Computed values

Q: What does HSE06 fit to orders give for Cu2O(SO4) (C2/c) (transition: Néel)?
A: The MFA antiferromagnetic ordering temperature T_N by total-energy mapping with the HSE06 hybrid functional is 57 K, the HSE06 Weiss constant from a fit to ordered spin states is 3 K, the spin-wave bandwidth (HSE06, total-energy mapping) is 45 meV and the spin-wave velocity v_sw from exchange constants fitted to magnetic orders in HSE06 is 7.3 km/s.
As measured, Cu2O(SO4) (C2/m) has a Curie-Weiss temperature of -75 K (along b, from the magnetic susceptibility, on a single crystal).

Task: estimate the DFT-r2SCAN result for CuGaO3 (R-3).
Answer: heat of formation -1.3 eV/atom